First-principles data

crystal & symmetry & functional & volume [Å³ per atom] & experimental value \\
\hline
Ta4MoS10 & Cm & r²SCAN+rVV10 & 19.2 & - \\
SmDyCF2 & P3m1, #156 & r²SCAN & 15.2 & - \\
ScMn6Ge6 & Immm, #71 & r²SCAN & 14.1 & ScMn6Ge6 (P6/mmm): volume = 14.33 Å³/atom (diffraction) \\
Ti6Ga2P & P-62m, #189 & r²SCAN & 15.9 & - \\
C8H14N2O9Sr & C2/c, #15 & r²SCAN+rVV10 & 9.0 & - \\
CrPd3Au12 & P4/mmm, #123 & r²SCAN & 16.9 & - \\
Ba8ZnN2 & C2/m, #12 & r²SCAN+rVV10 & 52.4 & - \\
Na3Ga2RhO6 & C2/m, #12 & r²SCAN & 10.4 & - \\
Pb2PoS & R-3m, #166 & r²SCAN+rVV10 & 30.9 & - \\
NaLaBe2H8 & P-3, #147 & r²SCAN & 11.0 & - \\
Ca2CdCl6 & C2/m, #12 & r²SCAN+rVV10 & 26.6 & - \\
LaMg9Pd3 & C2/m, #12 & r²SCAN & 20.5 & - \\
NaInGeS3 & P21/m, #11 & r²SCAN+rVV10 & 22.1 & - \\
Sc2RuAu & P4/mmm, #123 & r²SCAN & 17.8 & - \\
HfTi2 & P6/mmm, #191 & r²SCAN & 19.1 & - \\
CrMo2Te4Se2 & R3m, #160 & r²SCAN+rVV10 & 23.6 & - \\
MoTe3 & P21/c & r²SCAN+rVV10 & 27.8 & - \\
RbErP2O7 & P21/c, #14 & r²SCAN & 15.9 & - \\
Mg2CoV2O8 & Cmce, #64 & r²SCAN+U & 11.0 & - \\
IrB & P4/nmm, #129 & r²SCAN & 10.7 & - \\
Rh3Al16 & Ccce, #68 & r²SCAN & 16.4 & - \\
CsCl-type IrGa & Pm-3m, #221 & r²SCAN & 13.9 & volume = 13.55 Å³/atom (diffraction) \\
TiV2Ni & P4mm, #99 & r²SCAN & 13.4 & - \\
RuGe2 & C2/m, #12 & r²SCAN & 16.0 & - \\
Ca2MgAuN & P4/mmm, #123 & r²SCAN & 19.8 & - \\
BaCaSiS4 & P21/m, #11 & r²SCAN+rVV10 & 24.4 & - \\
Ti5AlGe3 & P63/mcm, #193 & r²SCAN & 15.7 & - \\
MgPt2Sn2 & Pmmn, #59 & r²SCAN & 19.8 & - \\
ordered W0.75Mo0.25Cr & P4/mmm, #123 & r²SCAN & 13.6 & - \\
CoZnIn & Pmmm, #47 & r²SCAN & 17.0 & - \\
GaMo3Se3 & P63/m, #176 & r²SCAN & 21.4 & - \\
Mg2Zr3TaN6 & C2/m, #12 & r²SCAN & 11.2 & - \\